formula; space group; system; theory; remark; volume [Å³ per atom]; expt.
Co4HfZrSi4; Cmmm; 2.5 GPa; PBE; -; 13; -
Cu3ZnO4; Pm-3m; -; PBE; -; 10; -
tetragonal PbTiO3; P4mm; -; AM05; doubtful: it relaxed to a cell whose proportions differ from the given one's by over 8%; 13; volume 12.63 Å³/atom (diffraction)
MoP; P-6m2; +2% biaxial strain in the (0001) plane; PBE; -; 15; unstrained MoP (P-6m2): volume 14.35 Å³/atom (diffraction)
Hg4ZnSe5; R3m; -; BLYP; -; 31; -
GeMoCSn; Pmm2; -; PET-OMAD-S (machine-learned potential); -; 19; -
Ta3Ti2V2C7; R-3m; biaxial ε_∥ = -1.5%, (11-20) plane; PBEsol; -; 10; -
titanium dioxide; P6222; -; SevenNet-l3i5+D3(BJ) (machine-learned potential); -; 20; TiO2 (P42/mnm): volume 10.38 Å³/atom (diffraction)
cubic CsO4Cl; -; [110] axis strained uniaxially by +0.5%; MACE-MPA-0+D3(BJ) (machine-learned potential); -; 21; unstrained CsO4Cl (F-43m): volume 21.01 Å³/atom (diffraction)
CsLaMoO5; P4/nmm; at 3 GPa; PBEsol; -; 17; -
SnO; Fm-3m; -; rev-vdW-DF2; -; 16; SnO (P4/nmm): volume 17.48 Å³/atom (diffraction)
Zr5Te2Se2; C2/m; biaxial ε_∥ = +1%, (100) plane; LDA; -; 23; -